DFT results

* HfVSi4 (space group Amm2): PBE volume 15 Å3/atom
* 3R-silver aluminium oxide: PBE volume 11 Å3/atom [observed: AgAlO2 (P63/mmc): volume 11.09 Å³/atom (diffraction)]
* AlGaO3 (space group R32): PBEsol volume 9 Å3/atom
* Zr3C2 (space group R-3c): SevenNet-l3i5 (machine-learned potential) volume 16 Å3/atom
* Li4C2PN3 (space group Amm2): MACE-MPA-0 (machine-learned potential) volume 14 Å3/atom
* AlGa3In2As6 (space group C2): PBE volume 26 Å3/atom
* delta-tungsten mononitride (space group P-6m2): PET-OMAD-S (machine-learned potential) volume 10 Å3/atom [observed: volume 10.23 Å³/atom (diffraction)]
* cadmium hafnate (space group C2/m): PBE volume 14 Å3/atom
* SnZrO4 (space group I41/a): rigid-ion Morse (force field) volume 11 Å3/atom
* TiZrSi2O8 (space group P-4m2): LAK volume 22 Å3/atom
* Cs2SnI6 (space group Fm-3m): PET-MAD-S 1.6 (machine-learned potential) volume 45 Å3/atom [observed: volume 43.67 Å³/atom (293 K, diffraction)]
* ordered Sn0.5Si0.5O2 (space group Pmn21): rigid-ion Morse (force field) volume 10 Å3/atom
* rock-salt sodium fluoride (space group Fm-3m): PBEsol volume 13 Å3/atom [observed: volume 12.44 Å³/atom (303 K, diffraction)]
* Hg5Zn4S3Te6 (space group P1): Stillinger-Weber (force field) volume 28 Å3/atom
* NbTaLu2O8 (space group P2): SevenNet-0 (machine-learned potential) (remark: doubtful: it relaxed to a cell whose proportions differ from the given one's by over 8%) volume 13 Å3/atom
* MoIrO5 (space group Amm2): PBEsol volume 13 Å3/atom